Formula & Space group & Case & Method & Remark & Result & experiment \\
\hline
AgMgBi & C2/m & - & r²SCAN & without LO-TO splitting & maximum zone-center phonon frequency (no LO-TO splitting) 235 cm^-1 & - \\
V$_{3}$GeS$_{8}$ & Immm & - & MACE-MPA-0 (machine-learned potential) & - & V/N 18.0 Å³ per atom & - \\
K$_{2}$AgSb & Cmcm & -2.25% uniaxial strain parallel to [100] & r²SCAN & - & V/N 33.7 Å³ per atom & unstrained K2AgSb (C2221): volume = 33.97 Å³/atom (diffraction) \\
SrCdSi & I$\bar{4}$m2 & lattice fixed to that of SrAgSi & PBEsol & - & density of electronic states g(E) within roughly 0.2 eV on either side of the Fermi level 0.511 states/eV per atom; direction-averaged Drude plasma frequency 3.169 eV; basal-plane Drude plasma energy ħω_p 3.472 eV; c-axis Drude plasma frequency 2.454 eV; ⟨ρλ⟩ (orientational average) 22.41 10⁻¹⁶ Ω m²; in-plane ρ$_{0}$ × λ (⊥ c) 18.28 10⁻¹⁶ Ω m² & - \\
Sr$_{2}$ZnO$_{2}$Br$_{2}$ & C2/m & - & MACE-MPA-0 (machine-learned potential) & - & VRH shear modulus G 18.26 GPa; Young's modulus E in the Hill approximation 47.82 GPa; polycrystalline Poisson's ratio ν (Hill average) 0.310; longitudinal acoustic velocity (polycrystalline average) 3.800 km s⁻¹; aggregate shear-wave velocity V$_{S}$ 1.996 km s⁻¹; θ$_{D}$ from the mean sound velocity 235.8 K & - \\
Y$_{2}$Pt$_{2}$Ni & Immm & - & r2SCAN+rVV10 & - & V/N 19.5 Å³ per atom & - \\
In$_{3}$P$_{2}$Sb & Cm & - & PET-OMAD-S (machine-learned potential) & - & formation energy from the elements -0.12 eV/atom & - \\
ScAlSi & I4/mmm & - & PET-OMat-S (machine-learned potential) & - & formation energy from the elements -0.56 eV/atom & - \\
Ti$_{3}$C & Cmmm & - & r2SCAN+D3(BJ)-ATM & - & computed band gap 0.00 eV & - \\
AgAuSb & P4/nmm & - & TPSS & - & density of electronic states g(E) within roughly 0.4 eV on either side of the Fermi level 0.308 states/eV per atom & - \\
WTiSn2S8 & C2/m & - & PBEsol & - & bulk modulus B 36 GPa & - \\
CaGe$_{4}$O$_{9}$ & C2 & (010) plane strained biaxially by -0.5% & HSE06 & - & computed minimum direct energy gap 5.221 eV & - \\